Calculated properties

When double perovskite CoPb2TeO6 (space group C2/m, No. 12) is calculated with r2SCAN, the maximum local spin moment is 2.634 μ_B. In experiments on CoPb2TeO6 (P21/c), the ordered moment is 2.43 μB (for Co, at 5 K, by neutron diffraction, on a powder).

When Ni2PdSc (space group P4/mmm, No. 123) is calculated with PBEsol, the density of electronic states g(E) within roughly 0.4 eV on either side of the Fermi level is 0.934 states/eV per atom, the degree of spin polarisation around EF is -23.01 % and the maximum local spin moment is 0.233 μ_B.

We ran HSE06 on ZnHgV2O7 (space group C2) (remark: doubtful: it includes the strain energy of another functional's geometry) and found that its E_mix (ref. Zn2V2O7 and Hg2V2O7, both C2/m) is -3.475 meV atom⁻¹.

We ran r2SCAN+SOC on In2Pt4LaCa (space group P-6m2, No. 187) and found that its density of electronic states g(E) within roughly 0.2 eV on either side of the Fermi level is 0.405 states/eV per atom.

When Zn2Rh2NbHf7 (space group Cm, No. 8) (near configuration) is calculated with PBEsol (remark: doubtful), the E(pair) − E(isolated defects) is -0.109 eV.

When Al3IrCa3Si2 (10-10) (space group P-62m, No. 189) (17.8 Å thin film) is calculated with HISS+SOC, the calculated band-gap energy is 0.00 eV.

When HgMgF2 (space group R-3m, No. 166) is calculated with r2SCAN, the mean atomic volume is 17.1 Å^3/atom.

When a free-standing 2D crystal of PdPt3S8 (space group R-3m, No. 166) (2-layer stack) is calculated with HSE06+D3, the ionization energy is 6.57 eV.